First-principles data

[HSE06] MgZnSi2P4 (space group No. 82): calculated maximum gap around the Fermi energy = 2.018 eV, calculated HOMO-LUMO gap = 2.018 eV
[HSE06] Ba2Ti13O22 (space group Cmce), F substituting for O (site 5 of 7), 1 in 44 (remark: doubtful: the cell isn't fully relaxed): calculated maximum gap around the Fermi energy = 0.274 eV, calculated HOMO-LUMO gap = 0.000 eV
[HSE06+D3(BJ)] Hg3As2Cl2 (space group P-1), Br substituting for Cl, 1 in 10: calculated maximum gap around the Fermi energy = 1.138 eV, calculated HOMO-LUMO gap = 1.138 eV
[HSE06] Rb3NbSe3Te (space group No. 160), neutral interstitial Rb (Rb_i), 32-atom cell: calculated maximum gap around the Fermi energy = 2.007 eV, M_tot per cell = 1 μB, max. atomic spin moment m_s = 0.403 μB
[HSE06] Cs5Nb2S4Br9 (space group No. 71), neutral Cs vacancy (VCs) (6-fold site), 40-atom cell: calculated maximum gap around the Fermi energy = 2.442 eV, calculated HOMO-LUMO gap = 0.000 eV
[GW (G0W0 from PBEsol)] Hf3ZrO8 (space group Amm2), neutral O vacancy (site 5 of 6), 24-atom cell: calculated maximum gap around the Fermi energy = 2.885 eV, calculated HOMO-LUMO gap = 2.510 eV
[LDA] Tl5HgNb2S8 (space group C2), close pair: calculated maximum gap around the Fermi energy = 1.335 eV, calculated HOMO-LUMO gap = 1.335 eV
[HSE06] Ga4PAs3 (space group P3m1): calculated maximum gap around the Fermi energy = 1.380 eV, calculated HOMO-LUMO gap = 1.380 eV [expt.: Ga4PAs3 (alloy, F-43m): band gap 1.72 eV (film, photoluminescence)]
[LDA] HfSn2SiO8 (space group No. 119): calculated maximum gap around the Fermi energy = 2.420 eV, calculated HOMO-LUMO gap = 2.420 eV
[HSE06] KNa2BiBr6 (space group No. 146), substitutional Li impurity at the Na site (LiNa) (site 2 of 2), 1 in 6: calculated maximum gap around the Fermi energy = 4.374 eV, calculated HOMO-LUMO gap = 4.374 eV
[r2SCANh] Fe4OF7 (space group No. 44): calculated maximum gap around the Fermi energy = 0.285 eV, calculated HOMO-LUMO gap = 0.285 eV, max. atomic spin moment m_s = 3.944 μB
[PBEsol] Cd2Zn2Se3Te (space group No. 8), substitutional As impurity at the Se site (AsSe) (site 1 of 6), 1 in 12 (remark: doubtful: it relaxed to a cell whose proportions differ from the given one's by over 8%): calculated maximum gap around the Fermi energy = 0.376 eV, calculated HOMO-LUMO gap = 0.000 eV